Simulation summary

Ti5Te2Se2 (110) surface [C2/m], 6.7 Å film; DFT (PBEsol); specific surface energy: 1.4 J m-2
Hf2TiC2O [I4/mmm]; WC; mean density of states in a window of roughly ±0.2 eV centred on EF: 0.323 states/eV per atom
3R-tungsten disulfide, two-dimensional (2D) nanosheet, 2 layers; r2SCAN+D3(BJ)-ATM; E_vac − E_VBM: 5.5 eV [experiment: WS2 (R3m): ionisation energy = 5.74 eV (film, 1 layer)]
chalcopyrite silver aluminum sulfide, Ag_Al[0] center, 32-atom cell; DFT (PBEsol); total magnetic moment per cell: 0.008 Bohr magnetons; largest atomic spin magnetic moment: 0.001 Bohr magnetons
rutile tin dioxide (001) surface [P42/mnm], 8.0 Å film; PW91; E_vac − E_VBM: 6.5 eV [experiment: SnO2 (P42/mnm): ionisation energy = 7.9 eV]
Ta3W3C5 [Cm]; PET-OMAD-S (machine-learned potential); bulk modulus K: 326 GPa
Ni3Al4 [C2/m], Pd_Ni center (next to 10 Al and 2 Ni), 16.7% Pd; DFT (PBEsol); mean density of states in a window of roughly ±0.4 eV centred on EF: 0.258 states/eV per atom
In4SbAs3 [Cm]; r2SCAN meta-GGA; ρ: 5.552 g/cm³; nearest-neighbor distance averaged over all atoms: 2.669 Å; lattice parameter a: 15.24 Å; b lattice parameter: 8.804 Å; c lattice constant: 7.622 Å; lattice angle β of the conventional cell: 109.5 deg
VWN2 (100) surface [Imm2], 4.2 Å film; DFT (PBE); mean density of states in a window of roughly ±0.2 eV centred on EF: 0.923 states/eV per atom
CsCl-type ScRu (110) surface, 9.1 Å film; PW91 (remark: doubtful: it includes the strain energy of another functional's geometry); specific surface energy: 1.8 J m-2
SnGeSi (001) surface [C2/m], 16.0 Å film, hydrogen-capped; DFT (PBEsol); mean density of states in a window of roughly ±0.2 eV centred on EF: 0.037 states/eV per atom
tin disulfide (SnS2), two-dimensional (2D) nanosheet; r2SCAN+D3(BJ)-ATM; E_vac − E_VBM: 7.1 eV